DFT (LDA) run on cubic PbPtTi [F4̄3m, #216] finished: formation enthalpy = -0.55 eV per atom
hybrid DFT (HSE06) run on HgZn4S4Te [Imm2] finished: calculated band gap = 0.97 eV
TM run on cubic MgPd₂Zr [Fm3̄m, #225] finished: formation enthalpy = -0.62 eV per atom
DFT (r2SCAN) run on tetragonal Ag₃Pt₄Sn [I4/mmm, #139], -2.4% biaxial strain parallel to (110) finished: lattice parameter a = 4.156 Å, c-axis lattice parameter = 15.04 Å, mass per unit volume = 15.65 g/cc, average nearest-neighbor distance = 2.788 Å, smallest first-neighbour distance of silver = 2.778 Å, largest Ag–ligand distance in the first coordination shell = 3.019 Å
DD-r2SCANH run on tetragonal Cd₂GaLiTe₄ [I4̄2m, #121] finished: calculated band gap = 2.41 eV
hybrid DFT (HSE06) run on rhombohedral BiCs₃CuRb₂Sb [R3m, #160], at 4 GPa finished: V/N = 36.3 A^3/atom
r2SCAN+D3(BJ) run on monoclinic C₇H₈N₄S [P2₁, #4], at 2 GPa (remark: doubtful: the cell isn't fully relaxed) finished: V/N = 8.6 A^3/atom; vs measured: C7H8N4S (P21) at ambient pressure: volume = 10.49 Å³/atom (296 K, diffraction)
hybrid DFT (HSE06) run on monoclinic Al₃AsGa₂Sb₄ [Cm, #8], uniaxial [010] strain of -2% finished: V/N = 27.6 A^3/atom